vdW-DF3-opt2 run on rhombohedral Ag2I3Br4 (R-3m) finished: average volume per atom = 32.8 Å³/atom
DFT (r2SCAN) run on cubic CaPdSi (P2_13) finished: average volume per atom = 21.3 Å³/atom
DFT (r2SCAN) run on rhombohedral TaB2PO8 (R3) finished: average volume per atom = 15.6 Å³/atom
hybrid DFT (HSE06) run on TiTe3O8 (Ia-3), no spin finished: average volume per atom = 14.3 Å³/atom; vs observed: TiTe3O8 (Ia-3): volume 13.70 Å³/atom (diffraction)
DFT (r2SCAN) run on KLiZnO2 (P3m1) finished: average volume per atom = 12.5 Å³/atom
r2SCAN+rVV10 run on tetragonal RbInI2 (P4/mmm) finished: average volume per atom = 38.8 Å³/atom
DFT (r2SCAN) run on orthorhombic MgPtGe (Pnma) finished: average volume per atom = 17.0 Å³/atom
DFT (r2SCAN) run on L12 HfAl3 finished: average volume per atom = 16.8 Å³/atom
DFT (r2SCAN) run on orthorhombic MgPtSi (Pnma) finished: average volume per atom = 16.0 Å³/atom
r2SCAN+rVV10 run on monoclinic K3SbSe3S (Cc) finished: average volume per atom = 30.7 Å³/atom
r2SCAN+D4 run on monoclinic SbAsOSe2 (P2_1/c) finished: average volume per atom = 22.4 Å³/atom
DFT (r2SCAN) run on tetragonal ZnGa2SiN4 (I-42m) finished: average volume per atom = 10.8 Å³/atom
DFT (r2SCAN) run on rhombohedral Pd3TlPbS2 (R-3m) finished: average volume per atom = 20.5 Å³/atom
r2SCAN+rVV10 run on tetragonal PdIn2 (I4/mcm) finished: average volume per atom = 20.1 Å³/atom
DFT (r2SCAN) run on tetragonal K3Cd16 (P4/nnc) finished: average volume per atom = 25.6 Å³/atom
DFT (r2SCAN) run on hexagonal KNaCa2(BO3)2 (P-6) finished: average volume per atom = 13.1 Å³/atom